{"formula": "rhombohedral AlInTe3(0001) slab", "sg": "No. 148", "case": "6.5-Å-thick slab", "xc": "PBEsol", "electron affinity (EA) [eV]": 4.74}
{"formula": "1T-SnSe2", "sg": "P-3m1", "case": "sheet, 3 layers", "expt.": "bulk SnSe2 (P-3m1): band gap = 1.02 eV", "xc": "HSE06@PBE", "calculated electronic band gap [eV]": 1.24}
{"formula": "chalcopyrite BeGeP2", "case": "Li incorporated on the Be sublattice, 1 out of 8", "xc": "LDA", "remark": "doubtful", "M_tot per cell [μB]": 0.005, "largest on-site spin moment [μB]": 0.001}
{"formula": "hexagonal GeSb2Te4(10-11) slab", "case": "11.2-Å-thick slab", "xc": "r²SCAN", "remark": "doubtful", "electronic DOS in a window of about ±0.2 eV centered on the Fermi energy [states/eV per atom]": 0.333}
{"formula": "orthorhombic IrO4Rh", "sg": "No. 65", "case": "neutral O vacancy (next to 1 Ir and 2 Rh), 24 atoms per supercell, pure elements as reference", "xc": "PBE", "defect formation energy [eV]": 3.10}
{"formula": "orthorhombic MoS3TeW", "sg": "No. 31", "xc": "PBE+D3(BJ)", "electron band mass [m_e]": 0.59}
{"formula": "rhombohedral C(10-11) slab", "sg": "No. 148", "case": "H-capped slab of thickness 13.4 Å", "xc": "PBEsol", "ionization potential [eV]": 3.83}
{"formula": "tetragonal S2Si", "sg": "No. 122", "case": "neutral S vacancy, 24-atom cell, S-rich growth conditions", "xc": "PBE", "defect formation energy [eV]": 2.19}
{"formula": "orthorhombic InN4Sc3", "sg": "No. 25", "case": "neutral In vacancy, calculated in a cell of 32 atoms", "xc": "r²SCAN", "calculated largest energy gap near the Fermi level [eV]": 1.955, "calculated highest occupied to lowest unoccupied eigenvalue gap [eV]": 0.000}
{"formula": "monoclinic GeN4Si2", "sg": "No. 6", "xc": "PBEsol", "unit-cell edge length a [angstrom]": 7.758, "lattice constant b [angstrom]": 2.967, "lattice constant c [angstrom]": 7.766}
{"formula": "tetragonal AlMnNiPd", "sg": "No. 99", "xc": "PBE", "lowest zone-center optical phonon frequency (negative if imaginary) [cm⁻¹]": 128.5}
{"formula": "BiSbSe3", "case": "neutral Sb vacancy in a sheet, 35-atom cell, from the pure elements", "xc": "revTPSS", "remark": "doubtful: it includes the strain energy of another functional's geometry", "defect formation energy [eV]": 2.33}
{"formula": "CuPt-ordered GaAlAs2", "sg": "R3m", "case": "(11-20) surface, 10.1 Å film", "xc": "HSE06@PBE", "ionization potential [eV]": 5.49}
{"formula": "monoclinic AlCrMnSb(001) slab", "sg": "No. 4", "case": "9.9-Å-thick slab", "xc": "PBE", "net magnetization [μB per atom]": 1.21}
{"formula": "hexagonal NTa(10-10) slab", "sg": "No. 189", "case": "6.0-Å-thick slab", "xc": "r²SCAN", "remark": "doubtful: it includes the strain energy of another functional's geometry", "surface energy γ [J/m^2]": 3.52}
{"formula": "orthorhombic Ge2Hf", "sg": "No. 63", "case": "Bi incorporated on the Ge sublattice (6-fold site), x_Bi = 25%", "xc": "WC", "electronic DOS in a window of about ±0.4 eV centered on the Fermi energy [states/eV per atom]": 0.459}
{"formula": "trigonal CSi2", "sg": "No. 164", "case": "As incorporated on the C sublattice, 1 out of 8", "xc": "PBEsol", "unit-cell edge length a [angstrom]": 3.177, "lattice constant c [angstrom]": 9.096, "average distance from the dopant site to its 4 nearest neighbors [angstrom]": 2.343, "relative change in mean atomic volume [%]": 3.874}
{"formula": "orthorhombic Al4AsP3", "sg": "No. 38", "case": "C incorporated on the As sublattice, (001)-oriented, in-plane biaxial strain of -1.2%, 1 of 4 sites doped", "xc": "LDA", "ΔE_sub [eV]": 1.96}
{"formula": "VTiSi2", "sg": "Cmmm", "case": "(010) surface, 4.2 Å film", "xc": "PBEsol", "surface energy γ [J/m^2]": 1.42}
{"formula": "orthorhombic B4NbY", "sg": "No. 47", "xc": "optB88-vdW", "electronic DOS in a window of about ±0.4 eV centered on the Fermi energy [states/eV per atom]": 0.149}
{"formula": "D019 AlTi3", "case": "Mg incorporated on the Ti sublattice, (0001)-oriented, in-plane biaxial strain of -2.25%, 1 of 18 sites doped", "xc": "MACE-MPA-0 (machine-learned potential)", "ΔE_sub [eV]": 0.86}
{"formula": "hexagonal CuRh", "sg": "No. 187", "xc": "PBE", "remark": "doubtful", "DOS spin polarization near EF [%]": -30.46, "largest on-site spin moment [μB]": 0.443}
{"formula": "2H-S2V", "case": "2D sheet, 1-layer-thick film", "xc": "rev-vdW-DF2", "remark": "doubtful: it includes the strain energy of another functional's geometry", "E_form [eV atom⁻¹]": -0.96}
{"formula": "InGaS2", "sg": "R3m", "case": "sheet, 4 layers", "xc": "LDA", "remark": "doubtful", "ionization potential [eV]": 5.05}
{"formula": "WMoS2Se2", "sg": "P3m1", "case": "neutral S vacancy (site 2 of 4), 36-atom cell, from the pure elements", "xc": "PBE+D3(BJ)", "defect formation energy [eV]": 3.43}
{"formula": "3R-GaSe", "expt.": "band gap = 2.0 eV", "xc": "HSE06@PBE", "calculated minimum direct energy gap [eV]": 1.703}
{"formula": "tetragonal CdMgSe2", "sg": "No. 122", "xc": "PBE0@PBE", "calculated electronic band gap [eV]": 3.15}
{"formula": "monoclinic AlCu3In2O6", "sg": "No. 12", "xc": "PBE", "calculated minimum direct energy gap [eV]": 0.676}
{"formula": "rhombohedral CdMg2O6Zn3", "sg": "No. 146", "case": "neutral Zn vacancy, calculated in a cell of 24 atoms", "xc": "PBEsol", "mean outward NN displacement Δr around the defect [angstrom]": 0.474, "maximum change in position of a host atom [angstrom]": 0.774}
{"formula": "β-Ge3N4", "sg": "P63/m", "case": "(0001) surface, 7.8 Å film", "xc": "PBEsol", "remark": "doubtful: it includes the strain energy of another functional's geometry", "surface energy γ [J/m^2]": 2.09}
{"formula": "monoclinic S3SeSn2", "sg": "No. 6", "case": "2D sheet, 2 monolayers", "xc": "vdW-DF-cx", "electron affinity (EA) [eV]": 5.30}
{"formula": "trigonal GaInSSe", "sg": "No. 156", "case": "2D sheet, 1-layer-thick film", "xc": "PBE+D3(BJ)", "mean nearest-neighbor separation [angstrom]": 2.512, "vertical distance between the top and bottom atoms [angstrom]": 5.053, "unit-cell edge length a [angstrom]": 3.797}